formula; space group; case; observed; theory; remark; result
Cr2TaNbC4; P2/m; -; -; vdW-DF2; -; "DOS within ~0.2 eV of EF 0.508 states/eV per atom; DOS spin polarization near EF 28.55 %; maximum spin magnetic moment on a single atom 1.904 μ_B"
ClO₃RbU; P2₁/m, No. 11; uniaxial strain ∥ [100]: +2%; -; r2SCAN; without LO-TO splitting; maximum zone-center phonon frequency (no LO-TO splitting) 836 cm-1
ScNb2In3; Cmmm; -; -; r2SCAN; -; E_f -0.19 eV per atom
AsCa; P6₃/mmc, No. 194; initially wurtzite; AsCa (P-62m): volume 26.39 Å³/atom (diffraction); PBEsol; -; mean atomic volume 32.2 Å3/atom
F₂O₂PtSr₂; I4/mmm, No. 139; -; -; SevenNet-l3i5 (machine-learned potential); -; mean atomic volume 15.7 Å3/atom
Co₂Pt; P3̄m1, No. 164; -; -; PBEsol+DMFT; -; theoretical energy gap 0.00 eV
PPt₅Ti; P4/mmm, No. 123; (001) biaxial strain, ε = +1%; -; OFR2; -; mean atomic volume 15.2 Å3/atom
WMoIrCu; Pmm2; +1% uniaxial strain along [010]; -; PBEsol; -; "DOS within ~0.2 eV of EF 0.674 states/eV per atom; average Fermi velocity 4.078 10⁵ m/s; E_strain 1.906 meV atom⁻¹; longitudinal stress in uniaxial tension (+) or compression (−) 4.330 GPa"
S; P21/c; -; -; AK13; doubtful; hole effective mass (harmonic mean over directions) 2.881 mₑ
Li₂MgS₂Se₂Si; Fmm2, No. 42; -; -; PBEsol; -; mean atomic volume 21.5 Å3/atom
ordered SnZrSe₃.₅Te₀.₅; Pm, No. 6; -; -; r²SCAN+rVV10; -; DOS within ~0.4 eV of EF 0.216 states/eV per atom
ordered WS₀.₅Se₁.₅; P3m1, No. 156; -; -; HSE12; -; theoretical smallest valence-to-conduction band gap at the same k-point 1.815 eV
Ge₆WZr₂; C222, No. 21; -; -; r²SCAN+SOC; -; DOS within ~0.2 eV of EF 0.248 states/eV per atom
InSbTe₂; R3̄m, No. 166; -; -; r2SCAN; -; mean atomic volume 32.1 Å3/atom
ordered Li₀.₅Na₀.₅BiTe₂; Imma, No. 74; Imma ordered phase, 62% dissimilar pairs; -; r2SCAN; -; E_f -0.56 eV per atom
BeHg₂Te₄Zn; P4̄m2, No. 115; -; -; PET-MAD-S 1.6+D3(BJ) (machine-learned potential); without LO-TO splitting; maximum zone-center phonon frequency (no LO-TO splitting) 426 cm-1